With PBEsol, we obtain for tetragonal ordered K0.4Na0.6I (space group I4/mmm) a mean atomic volume of 37.2 Å³/atom. Calculations on monoclinic ordered MgSn0.5Si0.5N2 (space group C2) (+2.4% equibiaxial strain in (001)) with r²SCAN yield a mean atomic volume of 12.5 Å³/atom. Calculations on PtCoOSe (space group R3m) (+3% uniaxial strain along [11-20]) with CHGNet 0.3.0 (machine-learned potential) yield a mean atomic volume of 14.8 Å³/atom. With rev-vdW-DF2, we obtain for hexagonal Al1 B3 N4 (space group P-6m2) a mean atomic volume of 10.1 Å³/atom. Calculations on trigonal Al2 C1 Ca1 Ge1 (space group P3m1) with PBE (remark: doubtful) yield a mean atomic volume of 17.4 Å³/atom. With r²SCAN, we obtain for triclinic ordered Sn0.5Ge0.5S1.5Se0.5 (space group P1) (+3% equibiaxial strain in (001)) a mean atomic volume of 28.2 Å³/atom. Calculations on cubic Co2 Cr3 Si1 (space group Fd-3m) with PBE yield a mean atomic volume of 11.5 Å³/atom. With PBEsol, we obtain for tetragonal Al2 Fe1 La1 O6 (space group I-42m) (remark: not the ground state) a mean atomic volume of 10.0 Å³/atom. With MACE-MPA-0 (machine-learned potential), we obtain for PbFCl-type BaFBr a mean atomic volume of 26.6 Å³/atom. In the lab, it shows a volume of 25.20 Å³/atom (diffraction). Calculations on tetragonal Ba2 Mn1 O7 Sn2 (space group P-42_1m) with PBE+U yield a mean atomic volume of 19.2 Å³/atom. With r²SCAN, we obtain for InGa2AlAs4 (space group R3m) a mean atomic volume of 24.2 Å³/atom. With Stillinger-Weber (force field), we obtain for orthorhombic ordered Zn0.5Cd0.5S0.25Se0.25Te0.5 (space group Pmm2) a mean atomic volume of 27.2 Å³/atom. With SevenNet-0 (machine-learned potential), we obtain for orthorhombic Mg1 O4 Sn1 Zn1 (space group Imma) (+3% equibiaxial strain in (001)) a mean atomic volume of 12.4 Å³/atom. Calculations on monoclinic ordered Hf0.125Ti0.875Si0.875Ge0.125 (space group Pm) (at 4.5 GPa) with PET-OMat-S (machine-learned potential) yield a mean atomic volume of 14.9 Å³/atom. With MACE-MPA-0 (machine-learned potential), we obtain for cubic O6 Ru1 Sn1 Sr2 (space group Fm-3m) a mean atomic volume of 13.3 Å³/atom. With PBEsol, we obtain for cubic Cs2 F6 Pd1 (space group Fm-3m) a mean atomic volume of 20.0 Å³/atom. In experiments on Cs2 F6 Pd1 (Fm-3m), the volume is 20.25 Å³/atom (diffraction).